Calculated properties

monoclinic Y$_{2}$In$_{3}$BN$_{6}$ in No. 8 by PBE => cell volume per atom 14.9 Å³ per atom
tetragonal LaMn$_{2}$Ge$_{2}$ in No. 139, (001)-plane biaxial strain: -3% by LDA => cell volume per atom 16.6 Å³ per atom
hexagonal Cu$_{3}$S$_{2}$Se in No. 187, ε_[0001] = +1.2%, uniaxial by SevenNet-l3i5 (machine-learned potential) => cell volume per atom 18.2 Å³ per atom
tetragonal PbSnO$_{2}$ in No. 99 by LDA => cell volume per atom 17.9 Å³ per atom
Ni₂AsBr in P-6m2, at 10 GPa by PBEsol => cell volume per atom 14.4 Å³ per atom
Au2PdPbO4 in I-4m2 by SevenNet-0 (machine-learned potential) => cell volume per atom 14.7 Å³ per atom
H4FeO2Cl2 in C2/m, +1.5% biaxial strain in the (010) plane by PBEsol => cell volume per atom 12.1 Å³ per atom; vs experiment: unstrained H4FeO2Cl2 (C2/m): volume 12.06 Å³/atom (diffraction)
In2GaP2Bi in P3m1, -1% biaxial strain in the (0001) plane by LDA => cell volume per atom 26.2 Å³ per atom
MgZnO2 in P4/mmm, -1.5% biaxial strain in the (100) plane by revPBE+D3(BJ) => cell volume per atom 9.5 Å³ per atom
Sr2HfTiO6 in P4/mmm, -1% biaxial strain in the (100) plane by PBEsol => cell volume per atom 12.6 Å³ per atom
TiVO4 in Cmmm, +3% biaxial strain in the (001) plane by MACE-MPA-0 (machine-learned potential) => cell volume per atom 11.0 Å³ per atom
orthorhombic Cs$_{2}$Au$_{2}$Br$_{3}$Cl$_{3}$ in No. 42, (100)-plane biaxial strain: -1.2% by PBE => cell volume per atom 34.6 Å³ per atom